When HfSiC<sub>2</sub> (11-20) (R3m, no. 160) (8.3 Å slab) is calculated with PBE0@PBE, the ionization potential is 4.54 eV.
We ran PBE0@PBE on GaB<sub>2</sub>As<sub>3</sub> (100) (Imm2, no. 44) (7.2 Å slab) and found that its ionization potential is 5.78 eV.
We ran r2SCAN+D4 on ordered Mg<sub>0.5</sub>Zn<sub>0.5</sub>Se (11-20) (P3m1, no. 156) (8.3 Å slab) and found that its ionization potential is 6.30 eV.
When antifluorite Mg<sub>2</sub>Ge (111) (Fm-3m, no. 225) (3.7 Å slab) is calculated with PBEsol, the ionization potential is 3.54 eV.
When InGaPAs (11-20) (P3m1, no. 156) (6.1 Å slab) is calculated with PBE, the ionization potential is 5.28 eV.
We ran HSE06 on ordered Mg<sub>0.75</sub>Zn<sub>0.25</sub>O (11-20) (R-3m, no. 166) (6.0 Å slab) and found that its ionization potential is 5.80 eV.
When the (100) surface of LaCuOSe (P4/nmm) (4.0 Å film) is calculated with HSE06, the ionization potential is 4.56 eV.
When a (10-10) surface slab of AlAs (approximately 14 Å thick, with N on the outermost As sites) is calculated with LAK, the ionization potential is 4.92 eV.
Experimentally, the (110) surface of InP (F-43m) has an ionisation energy of 5.85 eV ((110) face, photoemission). We ran HSE06@PBE on cubic InP (110) (F-43m, no. 216) (8.3 Å slab) and found that its ionization potential is 5.62 eV.
Experiment gives SnO2 (P42/mnm) an ionisation energy of 8.6 eV. We ran HSE06@PBE on alpha-PbO2-type SnO<sub>2</sub> (001) (13.1 Å slab) and found that its ionization potential is 8.56 eV.
We ran PBEsol+D3(BJ) on the (100) surface of SnSiO4 (P-421m) (9.1 Å film) and found that its ionization potential is 7.32 eV.
When Ge<sub>4</sub>Si<sub>3</sub>C (11-20) (P3m1, no. 156) (3.7 Å slab) is calculated with PBEsol, the ionization potential is 4.83 eV.
When LiAgF<sub>2</sub> (100) (Pmn2<sub>1</sub>, no. 31) (7.8 Å slab) is calculated with rSCAN, the ionization potential is 6.26 eV.
When GaAlO<sub>3</sub> (11-20) (R3c, no. 161) (9.8 Å slab) is calculated with PBE+D3(BJ), the ionization potential is 7.06 eV.
When wurtzite MgS (10-10) (P6<sub>3</sub>mc, no. 186) (10.5 Å slab) is calculated with LAK, the ionization potential is 6.57 eV.
In the lab, CuInSe2 (I-42d) shows an ionisation energy of 5.65 eV (single crystal, (011) face, photoelectron spectroscopy). We ran PBE on α-CuInSe<sub>2</sub> (110) (4.2 Å slab) and found that its ionization potential is 5.26 eV.
We ran r²SCAN on a free-standing 2D crystal of BiSbTe<sub>3</sub> (in-plane strain ε<sub>xx</sub> = ε<sub>yy</sub> = +3%) (remark: doubtful) and found that its ionization potential is 5.40 eV.
We ran PBEsol+D3 on the (010) surface of MgCd2ZnS4 (Cm) (8.0 Å film) and found that its ionization potential is 6.32 eV.
We ran r²SCAN on a free-standing 2D crystal of ZrNCl (R-3m, no. 166) (1L) and found that its ionization potential is 6.94 eV.
When a sheet of Zr4Se4TeS3 is calculated with HSEsol (remark: doubtful), the ionization potential is 6.03 eV.
When a free-standing 2D crystal of In<sub>6</sub>Te<sub>3</sub>SeS<sub>2</sub> is calculated with PBEsol (remark: doubtful), the ionization potential is 5.59 eV.
When ordered Si<sub>0.5</sub>Ge<sub>0.25</sub>Sn<sub>0.25</sub> (11-20) (R3m, no. 160) (4.1 Å film with H-terminated surfaces) is calculated with r²SCAN, the ionization potential is 5.15 eV.
When the (10-10) surface of Ga3Sc2AlN6 (P31m) (9.9 Å film) is calculated with PBEsol, the ionization potential is 4.25 eV.
We ran PBE on the (11-20) surface of MgGeN2 (R3m) (4.8 Å film) and found that its ionization potential is 5.11 eV.